DFT results

Task: estimate the AFQMC result for tausonite (SrTiO3) (r2SCAN-optimized structure).
Answer: cohesive energy (Ec) 6.34 eV atom⁻¹

Q: What does LAK give for B1 TiC?
A: The second-order elastic constant C33 is 534 GPa, the second-order elastic constant C44 is 190 GPa and the second-order elastic constant C66 is 190 GPa.
Measurements on it find a C44 of 175 GPa (NaCl structure).

Q: What does r2SCAN+rVV10 give for monoclinic GaTe (C2/m)?
A: The formation enthalpy is -0.42 eV atom⁻¹.
Measurements on it find a formation enthalpy of -78.8 kJ/mol (298 K, calorimetry).

Q: What does r2SCANh give for cubic Hf3N4 (I-43d, cubic)?
A: The average volume per atom is 10.7 Å³/atom.
As measured, it has a volume of 10.75 Å³/atom (diffraction).